Task: estimate the r²SCAN+rVV10 result for the (0001) surface of 6R-TaS2 (space group R3m) (ending in S over Ta, S and S).
Answer: WF 5.97 eV
As measured, TaS2 (P63/mmc) has a work function of 5.6 eV.